Sr₂Ag₂ZrS₅ (C2/m, monoclinic)
functional: DD-r2SCANH with spin-orbit coupling
calculated band gap: 1.39 eV

NaBaAsO₄ (P3m1, trigonal)
functional: DD-r2SCANH with spin-orbit coupling
calculated band gap: 7.58 eV

CsBaCl₃ (P2₁3, cubic)
functional: PBE
calculated band gap: 4.96 eV

CaAlF₅ (C222₁, orthorhombic)
functional: HSE06
calculated band gap: 9.60 eV

NbS₂Br₂ (P1̄, triclinic)
functional: HSE06
calculated band gap: 2.43 eV

Cu₃PSe₃S (Pmn2₁, orthorhombic)
functional: r2SCAN+rVV10
calculated band gap: 0.61 eV

fluorite CdF₂ (Fm3̄m, cubic)
functional: HSE06
calculated band gap: 5.21 eV
measured: band gap 8.0 eV (cubic fluorite)

Rb2Ac3AsS4 (R-3m)
functional: HSE06
calculated band gap: 1.90 eV

AgAuCl4 (P21/c)
functional: DD-r2SCANH with spin-orbit coupling
calculated band gap: 1.64 eV

příbramite (CuSbSe2) (Pnma)
functional: HSEsol
calculated band gap: 1.26 eV
measured: optical gap 1.05 eV (orthorhombic, single crystal, solvothermally grown)

AgCl (Pm3̄m, cubic)
functional: HSE06
calculated band gap: 2.00 eV
measured: AgCl (rock-salt, Fm-3m): band gap 3.2 eV (300 K, indirect)

rocksalt MnO
functional: HSE06
calculated band gap: 2.94 eV
measured: band gap 3.6 eV

perovskite KVF3 (Pm-3m)
functional: PBE0
calculated band gap: 4.45 eV

CaLaPBr₂ (P2₁/m, monoclinic), no spin
functional: r2SCAN+rVV10
calculated band gap: 1.89 eV

Pb₂(SO₄)F₂ (C2/c, monoclinic)
functional: r2SCAN+rVV10
calculated band gap: 4.22 eV

matteuccite (NaHSO₄·H₂O)
functional: HSE06
calculated band gap: 7.57 eV

SiB₂O₅ (I4̄, tetragonal)
functional: PBE
calculated band gap: 6.03 eV

K5NaS3 (Imm2)
functional: HSEsol
calculated band gap: 3.28 eV

Cd4GeSe6 (Cc)
functional: HSEsol
calculated band gap: 1.58 eV
measured: band gap 1.77 eV (single crystal, direct, photocurrent quantum yield spectra)

NaLaMgH₆ (P3, trigonal)
functional: HSE06
calculated band gap: 4.12 eV

TlAuS₂ (P4bm, tetragonal)
functional: r2SCAN
calculated band gap: 0.15 eV

Ca2ScNbO6 (P21/c)
functional: r2SCAN
calculated band gap: 3.83 eV

RbLaS₂ (R3̄m, rhombohedral)
functional: HSEsol
calculated band gap: 1.93 eV
measured: RbLaS2 (R-3m): band gap 3.84 eV (doped, band edge in photoluminescence excitation)

USbAs (P4/nmm, tetragonal)
functional: PBE
calculated band gap: 0.00 eV